TcCl3 in C2/m, neutral Cl interstitial, 32-atom cell by r2SCAN+SOC => mean density of states in a window of roughly ±0.4 eV centred on EF 0.581 states/eV per atom
ordered Hg0.5Zn0.5S in P-4m2 by PBEsol+U => calculated largest gap near EF 0.605 eV, calculated electronic gap between occupied and empty levels 0.605 eV
AgSnCl3(10-10) surface in R-3, film 4.1 angstroms in thickness by PBEsol => E_vac − E_VBM 6.2 eV
La8As3PSe4 in R-3m, S_Se (site 1 of 2), substitution level 1/8 by HSE06 => mean density of states in a window of roughly ±0.4 eV centred on EF 0.341 states/eV per atom
EuCuSb in P6_3/mmc, Sb_i^×, simulation box of 24 atoms by PBEsol => maximum displacement of a host atom from its unrelaxed position 1.340 Å
Hf2TiGeO8 in P2/m, Ti_Hf^×, pure-element reservoirs, 24-atom supercell by PBEsol => formation enthalpy 1.1 eV
Ba2InPbP, film, in (010) orientation,, thickness ≈ 10 Å, indices referred to the ordered cell, Ga substituted for the outermost In by HSE06 => calculated smallest valence-to-conduction band gap at the same k-point 0.304 eV
SnZrBr6 in R-3, S_Br, substitution level 1/24 by r2SCAN => lattice parameter along the a axis 6.846 Å, lattice parameter c 18.89 Å, average nearest-neighbor distance at the 2-coordinate dopant site 2.462 Å, volumetric strain based on volume per atom -1.906 %
Sr2SnO4 in P42/ncm by EV93 => calculated largest gap near EF 3.436 eV, calculated electronic gap between occupied and empty levels 3.436 eV; vs experiment: Sr2SnO4 (Cmce): optical gap = 4.6 eV (roughly, at an unstated temperature, by optical absorption)
PtPd4Bi in C2/m by r2SCAN => lattice parameter along the a axis 4.950 Å, b lattice parameter 8.591 Å, lattice parameter c 4.898 Å
CuBSe2 in C2/m, I_Se (3-fold site), substitution level 1/16 by r2SCAN => lattice parameter along the a axis 10.13 Å, b lattice parameter 7.370 Å, lattice parameter c 4.083 Å, mean dopant–nearest-neighbour distance 2.324 Å, volumetric strain based on volume per atom 2.069 %
Ni6Co4CuAl in Imm2 by EAM (force field) => volume 11 Å³ per atom
LaCo3CuC in P6/mmm, N_C, substitution level 1/6 by r2SCAN+SOC => mean density of states in a window of roughly ±0.4 eV centred on EF 0.691 states/eV per atom
ordered InP0.25As0.75(11-20) surface in R-3m, film 9.9 angstroms in thickness by PBEsol => calculated band gap Eg 0.0 eV
Nb2Ru3In(110) surface in P4/mmm, film 6.7 angstroms in thickness by BEEF-vdW => work function φ 4.7 eV
ordered Ge0.5SiSn0.5C in Pmm2, B_C (next to 4 Si), substitution level 1/8 by SOGGA => substitution energy E_sub 0.4 eV
Sc6FeSe2(10-10) surface in P-62m, film 12.7 angstroms in thickness by PBEsol => calculated band gap Eg 0.0 eV
Np2Pd2In in P4/mbm, Sn substituting for In, 1 in 6 by rVV10 (remark: not the ground state; doubtful: the cells may be in different spin or electronic states, so their differences needn't come from the stated change) => mean density of states in a window of roughly ±0.4 eV centred on EF 1.803 states/eV per atom, spin polarization near EF 65.90 %, net magnetic moment of the simulation cell (spin only) 46.37 μB
ZrHgS2 in C2/c, (100) surface, 12.4 Å film by PBEsol => work function φ 5.0 eV
Sc2S in P63mc, Cl substituting for S, 1 in 8 by GAM (remark: doubtful: the average over energy may be far from the value at the Fermi level itself, and can even change the other way) => mean density of states in a window of roughly ±0.4 eV centred on EF 0.986 states/eV per atom
RhPd5(101) surface in P4/mmm, film 10.6 angstroms in thickness by LDA (remark: doubtful: it includes the strain energy of another functional's geometry) => specific surface energy 2.3 J/m^2
HfTaS2Se2 in P3m1, Se_S^× (next to 3 Ta), pure-element reservoirs, 24-atom supercell by optB88-vdW (remark: doubtful: it includes the strain energy of another functional's geometry) => formation enthalpy 0.6 eV
MnCo4Ni4, film, in (100) orientation,, thickness ≈ 11 Å, indices referred to the ordered cell, Fe substituted for the outermost Ni by r2SCAN => magnetic moment per atom 1.9 μB per atom
AuBi in P6_3/mmc by HSE06 => volume 26 Å³ per atom
ordered InP0.5As0.5(010) surface in Pmc2_1, film 21.9 angstroms in thickness by HSE06 => E_vac − E_VBM 5.3 eV
HfVO4(010) surface in P2/c, film 10.2 angstroms in thickness by PBEsol+DMFT => calculated band gap Eg 0.4 eV
tetragonal SrTiO3 in I4/mcm, Nb substituting for Ti, 1 in 8 by BLYP (remark: doubtful: it includes the strain energy of another functional's geometry) => substitution energy E_sub 1.3 eV
ordered Mg0.2Cd0.4Hg0.4Se(100) surface in I-4m2, film 6.5 angstroms in thickness by WC => calculated band gap Eg 1.3 eV
IrGe in Pnma by PBEsol => mean density of states in a window of roughly ±0.2 eV centred on EF 0.580 states/eV per atom
Ca8Mg2Rh in C2/m, (001) surface, 6.7 Å film by r2SCAN-L (remark: doubtful: it includes the strain energy of another functional's geometry) => specific surface energy 0.5 J/m^2
Mn6Fe3CoGe6 in P312 by PBEsol => density 8.163 g/cm³, mean nearest-neighbor separation 2.406 Å, lattice parameter along the a axis 6.973 Å, lattice parameter c 4.792 Å, Fe–neighbour distance averaged over the 8 closest atoms 2.440 Å, Co–neighbour distance averaged over the 8 closest atoms 2.431 Å
Y3Sc2(001) surface in C2/c, film 12.4 angstroms in thickness by HISS (remark: doubtful: it includes the strain energy of another functional's geometry) => specific surface energy 1.3 J/m^2